Q: What does GGA-PBE give for a neutral missing gallium atom (site 2 of 3) in trigonal InGa3Al2N6 [P3m1, #156] (periodic cell with 36 atoms) (remark: doubtful: the moment doesn't fit the electron count, so bands are partly filled on this k-mesh)?
A: The theoretical maximum bandgap in the neighbourhood of the Fermi energy is 0.509 eV and the theoretical electronic gap between occupied and empty levels is 0.000 eV.

Task: estimate the HSE06@PBE result for monoclinic InAlSe2 [Cm, #8].
Answer: theoretical maximum bandgap in the neighbourhood of the Fermi energy 1.837 eV and theoretical electronic gap between occupied and empty levels 1.837 eV

In experiments on undoped LiBaF3 (Pm-3m), the optical gap is 10.08 eV (single crystal, VUV absorption edge).
Task: estimate the GGA-PBEsol result for Zn substituting for Li in LiBaF3 [Pm-3m] (1 in 8).
Answer: theoretical maximum bandgap in the neighbourhood of the Fermi energy 6.355 eV and theoretical electronic gap between occupied and empty levels 0.000 eV

Q: What does PBE0@PBE give for calcite-type aluminium orthoborate [R-3c, #167]?
A: The theoretical maximum bandgap in the neighbourhood of the Fermi energy is 8.771 eV and the theoretical electronic gap between occupied and empty levels is 8.771 eV.